HSE predicts that a (10-10)-oriented surface of CaZnO2 in P3_121, No. 152 (thickness t = 15.7 Å) has an ionization potential of 5.53 eV.

sX-LDA gives the (010) surface of PbCdSnTe3 in Imm2 (12.6 Å film) (remark: doubtful: this k-mesh is coarse for a metal) an EA of 4.31 eV.

r²SCAN gives a (001)-oriented surface of ZnWO4 in P2_1/c, No. 14 (thickness t = 10.3 Å) an ionization potential of 7.56 eV.

r²SCAN predicts that Pb replacing Mo (next to 8 Ge and 2 Si) in MoGeSi in P4/mmm, No. 123 (1-in-8 replacement) has a lattice constant a of 3.327 Å, a cell length c of 8.181 Å, a doped-site bond distance d_avg, averaged over the 10 nearest neighbours of 2.884 Å and a volumetric strain based on volume per atom of 6.252 %.

GGA-PBEsol predicts that V substituting for Ta (site 4 of 4) in Ta4MoS10 in R3m (25% V) has a DOS near EF (about ±0.4 eV) of 0.481 states/eV per atom, a spin polarisation near the Fermi level of -6.69 %, a total spin magnetic moment of the cell of 0.781 μB and a maximum atom-resolved spin moment of 0.944 μB.

SG4 gives Te replacing S (next to 4 Bi) in CsCuBi2S4 in P2_1/m, No. 11 (1-in-16 replacement) (remark: doubtful: the cells may differ in a second way, such as a distortion that only some of them made, so their differences needn't come from the stated change) a calculated widest DOS gap near the Fermi level EF of 0.459 eV and a calculated ε(lowest unoccupied) − ε(highest occupied) of 0.459 eV.

r²SCAN+D3(BJ) gives a sheet of TaMoSe3Te in Cm (2 layers) an average nearest-neighbour interatomic distance of 2.579 Å, a vertical distance between the top and bottom atoms of 10.55 Å and an average interlayer spacing of 6.706 Å.

HISS gives a sheet of SnI2O6F2 in P21 (1 layer) a calculated lowest direct bandgap of 5.907 eV. Experimentally, bulk SnI2O6F2 (P21) has a band gap of 4.08 eV.